Simulation summary

crystal  space group  case  experiment  theory  remark  result
delafossite CuInO2  R-3m  -  volume 13.60 Å³/atom (diffraction)  r2SCAN+D3  -  volume 13.5 Å³/atom
wolframite-type zinc tungstate  -  -  -  BEEF-vdW  -  calculated band gap 2.94 eV
tolbachite (copper(II) chloride)  -  -  -  r2SCAN+U+rVV10  in its own antiferromagnetic order  net magnetic moment 0.00 μB/atom
triclinic copper tungstate  -  -  formation enthalpy -1105 kJ/mol, or -1.9088 eV/atom (298 K)  revPBE  it relaxed far from the starting structure  formation energy -1.46 eV/atom
reedmergnerite (NaSi3BO8)  -  -  a = 7.839, b = 12.373, c = 6.807 Å (triclinic feldspar, B ordered in T1o, single crystal, 300 K, C-1 setting, single-crystal X-ray diffraction, on the paper's own axes)  PBEsol  -  lattice constant a 6.839 Å; lattice constant b 7.218 Å; lattice constant c 7.473 Å; cell angle α 115.06 degrees; cell angle β 100.79 degrees; cell angle γ 107.04 degrees
orthorhombic BaEr2ZnO5  Pnma  -  -  r2SCAN0  -  electronic permittivity 3.79
Zn2P2S6  C2/m  -  a = 5.97 Å (on the paper's own axes)  OFR2  -  lattice constant a 5.932 Å; lattice constant b 10.279 Å; lattice constant c 6.849 Å; cell angle β 106.57 degrees
Cs2AgBiBr6  Fm-3m  on the r2SCAN+rVV10 structure  Cs2AgBiBr6 (Fm-3m): smallest direct gap 2.5 eV (film, optical absorption)  r2SCANh  -  calculated least direct gap 3.26 eV